Simulation summary

SnPb₂GeF₈ (P4mm) | rVV10 (remark: without LO-TO splitting) | top zone-centre optical mode 479 cm-1
fluorite titanium(IV) oxide | BLYP | calculated electronic band gap 1.2 eV [experiment: TiO2 (phase not stated): band gap = 3.05 eV (at T above 800 K)]
Ga₂ZnTi (P4/mmm), +1.5% uniaxial strain along [001], other dimensions held | DFT (LDA) | DOS within ~0.2 eV of E_F 0.315 states/eV per atom | average Fermi velocity 6.216 10⁵ m/s
hcp Rh (P63/mmc), +1.6% uniaxial strain along [11-20] | DFT-PBE | DOS within ~0.2 eV of E_F 1.765 states/eV per atom | strain energy per atom 3.303 meV per atom | longitudinal stress in uniaxial tension (+) or compression (−) 4.864 GPa
VTaSi₄ (C222) | PET-OMat-S (machine-learned potential) (remark: without LO-TO splitting) | top zone-centre optical mode 435 cm-1
Zn₃CdMg₂Te₆ (P3m1) | PET-MAD-S 1.6 (machine-learned potential) | G_H 17.26 GPa | Hill-averaged Young's modulus 45.30 GPa | C11 67.54 GPa | C12 27.33 GPa | C13 24.43 GPa | C33 75.37 GPa
Li2WO4 (Fd-3m) | SevenNet-l3i5 (machine-learned potential) | cell volume per atom 11 Å^3/atom [experiment: Li2WO4 (C2/c): volume = 10.36 Å³/atom (diffraction)]
ScLa₃O₆ (P3m1) | MACE-MPA-0 (machine-learned potential) | lowest optical phonon frequency at Γ (imaginary shown as negative) -55.24 cm-1
TiSeTe, two-dimensional (2D) nanosheet | DFT-PBE (remark: doubtful: the gap is so narrow that the bands may be crossed or inverted) | calculated smallest direct gap 0.439 eV
TaHfC₂ (Cm) | PET-OMAD-S (machine-learned potential) | G_H 168.0 GPa | Hill-averaged Young's modulus 417.2 GPa | Hill-averaged Poisson ratio 0.242 | isotropic aggregate V_P 5.969 km/s | S-wave velocity of the polycrystalline material 3.484 km/s | Debye characteristic temperature from elastic data 509.7 K [experiment: TaHfC2 (alloy, Fm-3m): Young's modulus = 559.3 GPa]
ScNi3 (Pm-3m) | DFT (LDA) | cell volume per atom 12 Å^3/atom
Cr₂ZrN₃ (I4/mmm) | DFT-PBEsol (remark: not the ground state) | DOS within ~0.2 eV of E_F 0.488 states/eV per atom | DOS spin polarization near E_F 39.48 % | G_H 155.0 GPa | Hill-averaged Young's modulus 383.2 GPa | C11 445.6 GPa | C12 152.8 GPa
rock-salt tin monophosphide, +4.5% uniaxial strain along [001] | DFT-PBEsol | lowest optical phonon frequency at Γ (imaginary shown as negative) -108.6 cm-1
ordered GaTe₀.₂₅Se₀.₇₅ (P3m1), -0.75% uniaxial strain along [1-100] | HSE06@PBE | calculated smallest direct gap 1.168 eV
Mn₄CuLiS₈ (F4̄3m) | DFT-PBEsol | DOS within ~0.4 eV of E_F 0.443 states/eV per atom | DOS spin polarization near E_F -73.33 % | max. atomic spin moment m_s 2.301 μB
Mo₂NbW (P2/m) | DFT-PBEsol | mass density 12.24 g cm⁻³ | average distance from each atom to its closest neighbor 2.733 angstrom | lattice parameter a 2.752 angstrom | cell length b 4.460 angstrom | unit-cell parameter c 5.259 angstrom | conventional unit cell angle β 99.90 degrees
ordered Zr₀.₇₅Ti₀.₂₅O₂ (Amm2), -1.5% uniaxial strain along [100] | DFT-PBE (remark: doubtful) | electron effective mass 2.53 mₑ
NbY (P6̄m2) | DFT-PBE | cell volume per atom 24 Å^3/atom
InGaAlAs3 (P3m1), on the lattice of InGaAlP3 | HSEsol | calculated smallest direct gap 1.482 eV
GaInO₃ (C2/m) | WC | electron effective mass 0.18 mₑ
VHfSiGe (Pmm2) | BLYP | cell volume per atom 17 Å^3/atom
SnZr₃ (Fm3̄m) | DFT-PBE | formation enthalpy -0.2 eV per atom
hafnium(IV) sulfide (Pca2₁) | DFT-r2SCAN | calculated electronic band gap 1.5 eV [experiment: HfS2 (P-3m1): band gap = 1.96 eV (indirect)]
Ni₂PdCoSi₂Ge₂ (Pm) | PET-OMat-S (machine-learned potential) | formation enthalpy -0.4 eV per atom